Computed values

Q: What does LDA give for NbZr3N4 [P-6m2]?
A: The formation energy from the elements is -1.98 eV/atom.

Task: estimate the MACE-MPA-0 (machine-learned potential) result for LaAl6 [Pm-3m].
Answer: formation energy from the elements 0.60 eV/atom

Task: estimate the r²SCAN result for rhombohedral ordered Al₀.₅Ga₀.₅P [R3m].
Answer: formation energy from the elements -0.63 eV/atom

Q: What does vdW-DF-cx give for tetragonal ordered Ta₀.₅Nb₀.₅P [P4/mmm]?
A: The formation energy from the elements is -0.58 eV/atom.

Q: What does GGA-PBEsol give for trigonal MoWBSi [P3m1]?
A: The formation energy from the elements is -0.14 eV/atom.

Task: estimate the r²SCAN result for tetragonal ordered Hf₀.₂₅Ti₀.₇₅N [P4/mmm].
Answer: formation energy from the elements -1.91 eV/atom

Task: estimate the PET-OMat-S (machine-learned potential) result for cubic Ca₃GeAs [Pm-3m].
Answer: formation energy from the elements -0.52 eV/atom

Q: What does PET-MAD-S 1.6 (machine-learned potential) give for tetragonal ordered Cd₀.₅Hg₀.₅S [P-4m2]?
A: The formation energy from the elements is -0.53 eV/atom.

Q: What does GGA-PBEsol give for Cu2As [P4/nmm]?
A: The formation energy from the elements is 0.00 eV/atom.

Task: estimate the GGA-PBEsol result for hexagonal Rh₃LaB₂ [P6/mmm].
Answer: formation energy from the elements -0.70 eV/atom

Task: estimate the r²SCAN result for rhombohedral TaZrSi₂ [R-3m].
Answer: formation energy from the elements -0.42 eV/atom

Task: estimate the LDA result for Mo3Ni [Pm-3m].
Answer: formation energy from the elements 0.09 eV/atom

Q: What does LDA give for wolframite-type scandium orthotantalate [P2/c]?
A: The formation energy from the elements is -3.58 eV/atom.

Task: estimate the GGA-PBEsol result for cubic ZnAl₃Rh₄ [Im-3m].
Answer: formation energy from the elements -0.96 eV/atom

Q: What does MACE-MPA-0 (machine-learned potential) give for tetragonal ordered Sc₀.₅Ga₀.₅N [P-4m2]?
A: The formation energy from the elements is -1.00 eV/atom.

Task: estimate the GGA-PBE result for ZrTe [P-6m2].
Answer: formation energy from the elements -0.92 eV/atom

Q: What does GGA-PBE give for δ′-niobium mononitride (remark: doubtful: it includes the strain energy of another functional's geometry)?
A: The formation energy from the elements is -1.14 eV/atom.
As measured, NbN (ε, hexagonal, P63/mmc) has a formation enthalpy of -236.6 kJ/mol.

Task: estimate the MACE-MPA-0 (machine-learned potential) result for tetragonal TaTiC₂ [P4/mmm].
Answer: formation energy from the elements -0.82 eV/atom

Task: estimate the r²SCAN+D3(BJ)-ATM result for trigonal MoHfCN [P3m1].
Answer: formation energy from the elements -0.72 eV/atom

Task: estimate the GGA-PBE result for hexagonal molybdenum diphosphide (MoP₂) [P6/mmm].
Answer: formation energy from the elements 0.44 eV/atom

Task: estimate the revPBE result for trigonal AlCuAg₂ [P3m1] (remark: doubtful: it includes the strain energy of another functional's geometry).
Answer: formation energy from the elements 0.04 eV/atom

Q: What does GGA-PBEsol give for tetragonal GaAl₂P₂As [I-4m2]?
A: The formation energy from the elements is -0.46 eV/atom.

Q: What does GGA-PBE give for RuCuAl2 [P4/mmm] (remark: doubtful: it includes the strain energy of another functional's geometry)?
A: The formation energy from the elements is -0.49 eV/atom.

Q: What does GGA-PBE give for tetragonal AlNiRuTa [P4mm] (remark: doubtful: it includes the strain energy of another functional's geometry)?
A: The formation energy from the elements is -0.44 eV/atom.

Q: What does r²SCAN give for hexagonal lanthanum oxysulphide?
A: The formation energy from the elements is -3.52 eV/atom.
Experimentally, La2O2S (P-3m1) has a formation enthalpy of -1724 kJ/mol (powder, average of compiled experimental values).

Q: What does GGA-PBEsol give for cubic ordered Cs₀.₂₅Rb₀.₇₅Br [Pm-3m]?
A: The formation energy from the elements is -1.87 eV/atom.

Task: estimate the GGA-PBEsol result for InBP2 [R3m].
Answer: formation energy from the elements 0.15 eV/atom

Q: What does GGA-PBEsol give for tetragonal SnCs₂Br₂Cl₄ [I4/mmm]?
A: The formation energy from the elements is -1.53 eV/atom.

Q: What does GGA-PBE give for orthorhombic ordered Si₀.₅Ge₀.₅ [Imm2]?
A: The formation energy from the elements is 0.13 eV/atom.

Task: estimate the GGA-PBEsol result for trogtalite (cobalt diselenide).
Answer: formation energy from the elements -0.38 eV/atom
In experiments on it, the formation enthalpy is -92.5 kJ/mol (298.15 K, from cell measurements at 343 to 431 K, electrochemical cell).

Task: estimate the PET-OMAD-S (machine-learned potential) result for cubic ordered Cs₀.₂₅K₀.₇₅H [Pm-3m].
Answer: formation energy from the elements -0.19 eV/atom

Q: What does r²SCAN give for cubic lithium zinc nitride (LiZnN) [F-43m]?
A: The formation energy from the elements is -0.43 eV/atom.
Experimentally, LiZnN (F-43m) has a formation enthalpy of -137 kJ/mol, or -0.475 eV/atom (powder, high-temperature oxide melt drop solution calorimetry).